DFT results

r²SCAN predicts that trigonal Tl6ZrSi2F18 [No. 162] has a V/N of 16 Å³/atom.
r2SCAN+rVV10 gives rhombohedral NaSiBO4 [No. 161] a V/N of 13 Å³/atom. As measured, NaSiBO4 (P63) has a volume of 10.25 Å³/atom (diffraction).
r²SCAN gives monoclinic Ba2YTiO5(OH) [No. 8] a V/N of 14 Å³/atom.
r2SCAN+rVV10 gives LiWO3(OH)·H2O [P21] a V/N of 9 Å³/atom.
r²SCAN gives orthorhombic ThAs2 [No. 62] a V/N of 24 Å³/atom. As measured, ThAs2 (P4/nmm) has a volume of 23.86 Å³/atom (diffraction).
GGA-PBE predicts that tetragonal Li2CaTiO4 [No. 121] has a V/N of 12 Å³/atom.
GGA-PBE predicts that hexagonal SrPt [No. 194] has a V/N of 28 Å³/atom.
r²SCAN gives cubic Ag6BiO8 [No. 225] a V/N of 17 Å³/atom.
r2SCAN+rVV10 gives orthorhombic Rb2HfAs2 [No. 72] a V/N of 36 Å³/atom.
r2SCAN+rVV10 gives tetragonal ThReSi3 [No. 107] a V/N of 18 Å³/atom.
optB88-vdW gives orthorhombic Pb2IBr2Cl [No. 26] a V/N of 32 Å³/atom.
r2SCAN+rVV10 predicts that monoclinic NbO2F [No. 4] has a V/N of 14 Å³/atom.
r2SCAN+rVV10 gives trigonal CdBr2 [No. 164] a V/N of 29 Å³/atom.
r²SCAN predicts that LiCoNiAl4 [P4/mmm] has a V/N of 13 Å³/atom.
GGA-PBE gives LiPtCu [Cmmm] a V/N of 13 Å³/atom.
r²SCAN predicts that BaIr2B2 [I4/mmm] has a V/N of 18 Å³/atom.
r²SCAN gives orthorhombic CsSrAsO4 [No. 63] a V/N of 18 Å³/atom.
r²SCAN predicts that tetragonal La2Sc4Al5 [No. 139] has a V/N of 23 Å³/atom.
HSE gives triclinic NaAlSi3O8 [No. 2] a V/N of 13 Å³/atom. Experimentally, it has a volume of 12.69 Å³/atom (13 K, diffraction).
r²SCAN predicts that tetragonal Pd2CdGa [No. 123] has a V/N of 16 Å³/atom.
r2SCAN+rVV10 predicts that NeIn [P-3m1] has a V/N of 25 Å³/atom.
r2SCAN+rVV10 gives CaNBr [C2/m] a V/N of 22 Å³/atom.
r²SCAN gives cubic VMnOs2 [No. 225] a V/N of 14 Å³/atom.
r2SCAN+rVV10 gives K2PdTe2 [Immm] a V/N of 32 Å³/atom.